ZrGeSb (P4/nmm), neutral Zr vacancy, 24-atom cell, from the pure elements by LDA => formation energy 4.18 eV
Mg6GaSb (Pmm2, no. 25), Sn_Sb defect, substituted fraction x = 1/4 by PBE => density of states within about 0.4 eV of the Fermi level 0.431 states/eV per atom
Ti3S5Se, sheet by r2SCAN => density of states within about 0.4 eV of the Fermi level 0.117 states/eV per atom
stishovite (SiO2), V_O× defect, 24-atom simulation cell, Si-rich chemical potentials by SevenNet-l3i5 (machine-learned potential) => formation energy 2.40 eV
Al5In3P6As2 (C2, no. 5) by PBE => volume 23.4 Å³ per atom
Na3Cl2Br (I4/mmm, no. 139), (110) surface plane, film 8.6 angstroms in thickness by PBEsol => electron affinity 1.86 eV
KSbO3 (R-3, no. 148), (11-20) surface plane, film 11.0 angstroms in thickness by PBE => calculated band gap 2.25 eV
AgP2BiSe6 (R-3, no. 148), sheet, layer number N = 1 by HSE06@PBE => calculated smallest direct gap 2.561 eV; vs expt.: AgP2BiSe6 (R-3): smallest direct gap 1.67 eV (at 20 K, by thermoreflectance, on a thin flake)
Ge4Si (C2/m, no. 12) by SevenNet-l3i5 (machine-learned potential) => formation energy 0.00 eV per atom
tetragonal SnO, sheet, 2L by optB88-vdW => ionization energy 4.73 eV; vs expt.: SnO (P4/nmm): ionisation energy 4.65 eV (film, p-type, measured in air, photoelectron spectroscopy in air)
GeSb2Se2Te2 (R3m, no. 160) by HSE06 (remark: doubtful: the gap is so narrow that the bands may be crossed or inverted) => calculated band gap 0.07 eV
CdZnSe2 (P3m1, no. 156), (11-20) surface plane, film 8.3 angstroms in thickness by GLLB-SC => calculated band gap 3.19 eV; vs expt.: bulk CdZnSe2 (alloy, F-43m): band gap 2.1 eV (experimental value quoted from Adachi's 2009 compilation)
Ge5SiN8 (I-4), neutral N vacancy (next to 2 Ge and 1 Si), 28-atom cell, from the pure elements by r2SCAN+D3(BJ)-ATM (remark: doubtful: it includes the strain energy of another functional's geometry) => formation energy 3.77 eV
Sn3Te2Se4, sheet by PBEsol => work function 5.32 eV
Ga3V3N8 (Pm), neutral H interstitial, 28-atom cell, from the pure elements by PET-OMat-S+D3(BJ) (machine-learned potential) => formation energy -1.08 eV
γ-InSe, Pb_In defect (site 2 of 2), substituted fraction x = 1/14 by LDA (remark: doubtful) => net spin moment of the cell 0.440 μB, largest spin moment on one atom 0.042 μB
GaPO4 (I-4, no. 82), (100) surface plane, film 4.9 angstroms in thickness by WC => ionization energy 8.23 eV
Cs2SnBr3I3 (Fmm2, no. 42) by PBE (remark: doubtful) => hole mass (harmonic mean over directions) 0.883 m_e
rhombohedral Sb, (0001) surface plane, film 11.0 angstroms in thickness by PBEsol => work function 4.45 eV; vs expt.: Sb (R-3m): work function 4.55 eV (polycrystal, preferred literature value)
Ni by PBEsol => magnetic moment 0.61 μB per atom; vs expt.: saturation moment per atom 0.6 μB (fcc)
W3MoS6Se2 (Cm, no. 8), V_S× defect (site 5 of 6), supercell size: 36 atoms by PBE+D3(BJ) => mean outward shift of the defect site's first shell of neighbours -0.021 Å, largest shift of a host atom 0.091 Å
Ga6SbBi5 (Pmm2) by r2SCAN => density of states within about 0.4 eV of the Fermi level 0.071 states/eV per atom
Ag, Li_Ag defect, 3.7% Li doping by PBE (remark: doubtful) => density of states within about 0.4 eV of the Fermi level 0.294 states/eV per atom
W2S3Se (Cm), sheet, 3 layers by optB88-vdW (remark: doubtful) => electron affinity 3.68 eV
HfSSe, V_Se× defect in a sheet, pure-element reservoirs, 36-atom supercell by MACE-MPA-0 (machine-learned potential) => formation energy 2.55 eV
MoPt2-type VPt2, (010) surface plane, film 9.4 angstroms in thickness by PBE (remark: doubtful: it includes the strain energy of another functional's geometry) => surface energy 2.88 J/m²
WMoS3Se (P3m1, no. 156) by PBE+D3(BJ) => lattice constant a 3.183 Å, lattice constant c 12.25 Å
BaSrMn2O6 (P63/mmc), neutral Ba-on-Sr antisite, 40-atom cell, from the pure elements by PBEsol (remark: not the ground state) => formation energy 0.18 eV
Ga4Al2SbP2N3 (Pm, no. 6) by BLYP => density of states within about 0.4 eV of the Fermi level 0.153 states/eV per atom
GaP, (110) surface plane, film 5.8 angstroms in thickness by r2SCAN => ionization energy 5.64 eV; vs expt.: ionisation energy 6.01 eV ((110) face)
full-Heusler LiPd2Ge by r2SCAN => density of states within about 0.4 eV of the Fermi level 0.440 states/eV per atom
AgAl3 (C2/m), (010) surface, 4.4 Å film by PW91 => work function 4.30 eV